First-principles data

Task: estimate the PET-MAD-S 1.6+D3(BJ) (machine-learned potential) result for ordered Mg₀.₆Zn₀.₄O in I4/mmm (+3.6% [001]/[100] shear strain).
Answer: E_strain 4.624 meV atom⁻¹ and shear stress component 4.397 GPa

Task: estimate the HSE06+D3(BJ) result for Zr2S2SeTe in P3m1 (+0.5% biaxial strain in the (0001) plane).
Answer: DOS within ~0.2 eV of EF 0.176 states/eV per atom, E_strain 0.532 meV atom⁻¹ and average in-plane stress (σxx + σyy)/2 (tensile > 0) 0.727 GPa

Q: What does vdW-DF-cx give for GeTi₂ in I4/mmm (remark: doubtful: it includes the strain energy of another functional's geometry)?
A: The formation energy per atom is -0.63 eV per atom.

Task: estimate the HSE result for Al₂BGaN₄ in R3m.
Answer: calculated min. direct gap 4.652 eV

Task: estimate the HSE result for AuGeLaY in Amm2 (at the lattice parameters of LaYRhGe).
Answer: calculated band gap 0.00 eV

Task: estimate the HSEsol result for Cd₃SnTe₄ in I4̄2m.
Answer: calculated band gap 1.15 eV

Q: What does HISS give for NiPd2Zn in Fm-3m?
A: The calculated band gap is 0.00 eV.

Task: estimate the GGA-PBEsol result for AsO₆SrV in P312.
Answer: volume 12.6 Å3/atom

Q: What does DD-r²SCANH give for epsilon-Bi₂O₃ (+3% equibiaxial strain in (100), other strain components zero)?
A: The calculated min. direct gap is 4.029 eV.
Experiment gives unstrained Bi2O3 (β, tetragonal, P-421c) a band gap of 2.58 eV.

Q: What does r²SCAN+SOC give for PdTe in R3̄m?
A: The DOS within ~0.2 eV of EF is 0.495 states/eV per atom and the average vF is 7.665 10⁵ m/s.

Q: What does WC give for TiNi2Al3 in P-3m1 (on the lattice of CoNi2Al3)?
A: The DOS within ~0.2 eV of EF is 0.485 states/eV per atom.

Q: What does BEEF-vdW give for Rb3K3OSe2 in Fmm2?
A: The electron band mass is 0.29 m₀.

Q: What does GGA-PBEsol give for AuCaCsTe₂ in Cmme?
A: The volume is 38.0 Å3/atom.

Q: What does SCAN give for MgZnPoTe in Cc?
A: The calculated min. direct gap is 1.317 eV.

Task: estimate the MACE-MPA-0+D3(BJ) (machine-learned potential) result for AsO₄Sb in I4₁/a.
Answer: volume 12.3 Å3/atom
In the lab, AsO4Sb (P21/m) shows a volume of 14.65 Å³/atom (diffraction).

Q: What does GGA-PBEsol give for ordered Si₀.₃Ge₀.₇ in R3m?
A: The wavenumber of the lowest-lying optical phonon at the Brillouin zone centre (negative if imaginary) is 47.83 cm^-1.

Task: estimate the LDA result for AlAs₃B₂ in P3m1 (remark: doubtful: the gap is so narrow that the bands may be crossed or inverted).
Answer: calculated band gap 0.04 eV

Task: estimate the EAM (force field) result for AgCo₃Mo₂ in P6̄m2 (at the lattice parameters of Mo₂Co₃Ni).
Answer: wavenumber of the lowest-lying optical phonon at the Brillouin zone centre (negative if imaginary) 54.83 cm^-1

Q: What does RPA@r²SCAN give for CuNa₅O₄ in C2/m?
A: The formation energy per atom is -1.30 eV per atom.

Q: What does GGA-PBEsol give for LiPbSb in F4̄3m?
A: The formation energy per atom is -0.16 eV per atom.

Q: What does HSE06+BSE give for Mg2TiO4 in Pbam?
A: The binding energy of the lowest Q = 0 exciton is 0.665 eV, the lowest bright exciton energy is 3.677 eV and the n(589 nm) with excitonic effects is 2.175.
In the lab, Mg2TiO4 (cubic, Fd-3m) shows a refractive index of 1.959 (at 589 nm).

Task: estimate the HSE result for Co₄Fe₃Ge in P4/mmm (pressurized to 4 GPa).
Answer: DOS within ~0.2 eV of EF 0.129 states/eV per atom, spin polarization ratio near the Fermi energy 99.52 % and maximum atom-resolved spin moment 3.323 Bohr magnetons

Q: What does optB88-vdW give for HfPt₃ in Pm3̄m (at the lattice parameters of VPt₃)?
A: The wavenumber of the lowest-lying optical phonon at the Brillouin zone centre (negative if imaginary) is 133.5 cm^-1.

Q: What does MACE-MPA-0 (machine-learned potential) give for Cu₃PdPt₂ in P4/mmm?
A: The second-order elastic constant C44 is 96.45 GPa, the polycrystalline Poisson's ratio ν (Hill average) is 0.346, the longitudinal sound speed in the polycrystalline material is 4.085 km s⁻¹, the vt (polycrystal) is 1.981 km s⁻¹ and the θD from elastic constants is 276.1 K.